When Nb2O5 (Pmmn) is calculated with SevenNet-0+D3(BJ) (machine-learned potential), the volume is 14.5 Å³/atom. In the lab, Nb2O5 (C2/c) shows a volume of 11.91 Å³/atom (diffraction).
When α-Si3N4 is calculated with HSE06@PBE, the computed band gap is 6.13 eV. In experiments on Si3N4 (P31c), the optical gap is 5.6 eV (powder, diffuse reflectance edge).
We ran HSE06@PBE on ordered TlCl0.5I0.5 (P4/mmm) and found that its computed band gap is 2.28 eV.
When ordered Si0.5Ge0.5 (C2/c) (at 1.5 GPa) is calculated with PBEsol, the hole mass (harmonic mean over directions) is 0.153 m_e.
When Co2VTiSi2 (Pmc21) is calculated with PBE, the volume is 12.5 Å³/atom.
When Mg2LiNaF6 (Amm2) is calculated with r2SCAN, the volume is 10.2 Å³/atom.
When ordered Sn0.375Si0.625 (P3m1) is calculated with GFN1-xTB (tight binding), the bulk modulus is 65 GPa.
We ran PET-OMAD-S (machine-learned potential) on AgMo (Cmmm) (+1.5% uniaxial strain along [100]) and found that its volume is 15.7 Å³/atom.
We ran PBEsol on CrMnO4 (Cmmm) (at 10 GPa) and found that its volume is 8.8 Å³/atom. As measured, CrMnO4 (Cmcm) at ambient pressure has a volume of 12.84 Å³/atom (298 K, diffraction).
When W is calculated with r2SCAN+rVV10, the volume is 15.7 Å³/atom. When W (Im-3m) is measured, the volume is 15.85 Å³/atom (diffraction).
When Sn2Pt2S7Se (Cm) (+3% uniaxial strain along [100]) is calculated with PBE+D3(BJ), the volume is 21.4 Å³/atom.
We ran LDA on Sn (Fm-3m) and found that its density of states within about 0.2 eV of the Fermi level is 0.525 states/eV per atom.
When MgGeN2 (P3m1) (at 12 GPa) is calculated with PBEsol (remark: doubtful), the mean electronic relative permittivity is 5.785.
When Li4TeO5 (P-1) (-3% biaxial strain in the (010) plane) is calculated with PBE0@PBE, the computed band gap is 5.54 eV.
When MnFeP2 (Pmn21) is calculated with PET-OMat-S (machine-learned potential), the formation energy is -0.63 eV/atom.
When ilmenite-type ZnSiO3 (R-3) is calculated with PBE, the volume is 9.3 Å³/atom. Experiment gives ZnSiO3 (C2/c) a volume of 11.05 Å³/atom (diffraction).
When GaB2Al3As6 (P31m) is calculated with LDA (remark: doubtful: it includes the strain energy of another functional's geometry), the formation energy is -0.17 eV/atom.
We ran LDA on ordered AlP0.5As0.5 (P3m1) and found that its volume is 21.1 Å³/atom.
We ran LDA on InCu2ScO4 (C2/m) (-1% biaxial strain in the (001) plane) and found that its energy relative to the unstrained cell is 2.159 meV/atom and its mean in-plane stress, positive in tension is -2.439 GPa.
We ran MACE-MPA-0 (machine-learned potential) on LaNd (R-3m) (+1.5% biaxial strain in the (0001) plane, other dimensions held) and found that its energy relative to the unstrained cell is 3.537 meV/atom and its mean in-plane stress, positive in tension is 1.014 GPa.
We ran PET-OMat-S (machine-learned potential) on BiCa6SiN2 (Fm-3m) and found that its lowest optical phonon at the zone centre (negative if imaginary) is 62.78 cm⁻¹.
When wurtzite InAs is calculated with r2SCAN+D3(BJ), the volume is 28.0 Å³/atom. In the lab, InAs (F-43m) shows a volume of 27.79 Å³/atom (diffraction).
When NaCl-type GaN is calculated with PBE, the computed band gap is 0.38 eV. As measured, GaN (wurtzite, P63mc) has a band gap of 3.4 eV (at Γ).
We ran PBEsol on a sheet of MnPS3 (remark: not the ground state) and found that its mean distance to the nearest neighbour is 2.146 Å, its height between the outermost atoms is 3.193 Å, its lattice constant a is 5.953 Å and its mean distance from the Mn site to its 6 nearest neighbours is 2.547 Å.
We ran LDA on FePd (Pm-3m) (on the lattice of CoFe) and found that its net magnetic moment is 1.34 μB/atom. Experimentally, unstrained Fe0.5Pd0.5 (alloy, Fm-3m) has a saturation moment per atom of 1.604 μB.
When Ga3N2As (P63mc) is calculated with PBEsol, the formation energy is -0.21 eV/atom.
When Al3Mo4Sc2C3 (Cmcm) (+1.6% biaxial strain in the (001) plane) is calculated with PBE, the lattice constant a is 9.544 Å, the lattice constant b is 5.471 Å, the lattice constant c is 13.39 Å, the density is 5.610 g/cm³, the mean distance to the nearest neighbour is 2.286 Å and the shortest distance from Al to its first shell of neighbours is 2.740 Å.
We ran optB86b-vdW on ReAu2Cl6 (R-3) (remark: not the ground state) and found that its largest spin moment on one atom is 2.211 μB.
We ran revPBE on Ni5Fe2 (C2/m) and found that its net magnetic moment is 1.18 μB/atom.
We ran PET-OMat-S (machine-learned potential) on ordered AlAs0.5Sb0.5 (R3m) (+1.2% shear strain between [0001] and [1-100]) and found that its lowest optical phonon at the zone centre (negative if imaginary) is 58.37 cm⁻¹.
We ran PBEsol on Al4AgNi3 (Cmmm) and found that its density is 6.397 g/cm³, its mean distance to the nearest neighbour is 2.519 Å, its lattice constant a is 6.022 Å, its lattice constant b is 11.80 Å, its lattice constant c is 2.863 Å and its mean distance from the Al site to its 12 nearest neighbours is 2.637 Å.
When SnCu4P4 (P-43m) is calculated with PBE, the density of states within about 0.2 eV of the Fermi level is 0.501 states/eV per atom.